Computed values

* Mo5V2Ta in I4/mmm, No. 139: r²SCAN formation energy from the elements -0.1 eV atom⁻¹
* BiAg3Te4 in I4/mmm, No. 139, keeping the In3BiTe4 lattice: GGA-PBEsol (remark: without LO-TO splitting) highest Γ-point phonon frequency 77 cm⁻¹
* In3CuLu in I4mm, No. 107: GGA-PBEsol bulk modulus B0 72 GPa
* Zn3Hg2MgTe6 in P3m1, No. 156: N12-SX calculated direct gap Eg,dir 1.083 eV
* AlW5N6 in P3m1, No. 156: PET-OMat-S (machine-learned potential) formation energy from the elements -0.3 eV atom⁻¹
* Ga5InBAs7 in R3m, No. 160: mBEEF calculated electronic band gap 0.0 eV
* kesterite SnZnAg2Te4, (001) in-plane biaxial strain of +0.75%: PET-OMat-S (machine-learned potential) (remark: without LO-TO splitting) highest Γ-point phonon frequency 167 cm⁻¹
* Mg6GaSn in Amm2: GGA-PBEsol average DOS within approximately ±0.2 eV of the Fermi level 0.348 states/eV per atom
* GaAlTa6 in Pm-3, No. 200: r²SCAN average DOS within approximately ±0.2 eV of the Fermi level 1.246 states/eV per atom
* PbMgSSe in C2/m, No. 12: GGA-PBEsol direction-averaged hole mass mh (harmonic mean) 0.650 m0, Hill shear modulus 30.94 GPa, Young's modulus (Voigt–Reuss–Hill average) 79.60 GPa, ν (Hill average) 0.286, longitudinal sound speed in the polycrystalline material 4.078 km/s, transverse acoustic velocity vT in polycrystalline form 2.231 km/s
* SnSiGe2 in P3m1, No. 156, [1-100] axis strained uniaxially by +4.5%: GGA-PBEsol strain energy per atom 14.99 meV per atom, stress along the uniaxial loading direction (positive for tension) 4.150 GPa
* CdRhIrTi in F-43m, No. 216: HSE calculated electronic band gap 0.0 eV
* AlCuMg in P-62m, No. 189: optB86b-vdW average DOS within approximately ±0.2 eV of the Fermi level 0.367 states/eV per atom
* NiBi2 in C2/m, +2.4% uniaxial strain along [001], other dimensions held: GGA-PBEsol average DOS within approximately ±0.2 eV of the Fermi level 0.468 states/eV per atom, strain energy per atom 3.716 meV per atom, stress along the uniaxial loading direction (positive for tension) 2.054 GPa
* magnesium silicon arsenide (MgSiAs2) in Cm, No. 8: HSE calculated electronic band gap 0.7 eV; vs experimental value: MgSiAs2 (I-42d): optical gap 1.83 eV (at an unstated temperature)
* Rb2KInBr4 in P2/m: GGA-PBEsol lowest Γ-point phonon frequency excluding acoustic modes (imaginary reported as negative) 28.55 cm⁻¹, average electronic part of the relative permittivity 3.196, orientationally averaged refractive index in the long-wavelength limit 1.788